Computed values

DFT (r2SCAN) predicts that orthorhombic Ba2Mg3Zn6 (space group Cmmm, no. 65) has a heat of formation of -0.14 eV atom⁻¹.
r²SCAN+rVV10 gives Ba6InI5 (space group C2/m) a heat of formation of -1.46 eV atom⁻¹.
DFT (r2SCAN) predicts that orthorhombic Au2Nb2Rh (space group Immm, no. 71) has a heat of formation of -0.26 eV atom⁻¹.
DFT (r2SCAN) predicts that orthorhombic AlRu4Sc3 (space group Pmmm, no. 47) has a heat of formation of -0.59 eV atom⁻¹.
DFT (r2SCAN) gives orthorhombic Ba3Mg3Zn8 (space group Immm, no. 71) a heat of formation of -0.15 eV atom⁻¹.
DFT (r2SCAN) predicts that full-Heusler Co2SiTi has a heat of formation of -0.69 eV atom⁻¹. Measurements on it find a formation enthalpy of -245 kJ/mol, or -0.636 eV per atom (give or take 0.018, at 298 K, by direct synthesis calorimetry).
DFT (r2SCAN) gives orthorhombic Al5CaCuPt (space group Imm2, no. 44) a heat of formation of -0.60 eV atom⁻¹.
r²SCAN+rVV10 gives orthorhombic BiK2Sn (space group Pbcm, no. 57) a heat of formation of -0.46 eV atom⁻¹.